Simulation summary

Task: estimate the HSE result for monoclinic SnGaSr2N (space group P21/m, monoclinic).
Answer: computed smallest valence-to-conduction band separation at the same k-point 0.94 eV and computed band gap including spin-orbit coupling 0.15 eV

Task: estimate the r²SCAN result for cubic Fe64MnSi63 (space group Pm-3m, cubic).
Answer: mass density 6.90 g cm⁻³, ΔE vs. competing phases 6 meV/atom, cohesion energy 4.93 eV atom⁻¹ and total DOS at the Fermi energy 0.10 per eV per atom

Q: What does r²SCAN give for a neutral hafnium monovacancy (V_Hf) in monoclinic Hf3Sr2O8 (space group C2/m, monoclinic)?
A: The change in net magnetic moment per vacancy is 2 μ_B.

When ZnSmCsTe3 (Cmcm) is measured, the volume is 36.31 Å³/atom (153 K, diffraction).
Task: estimate the HSE06+D3 result for orthorhombic ZnSmCsTe3 (space group Cmcm, orthorhombic).
Answer: atomic volume 34.5 A^3/atom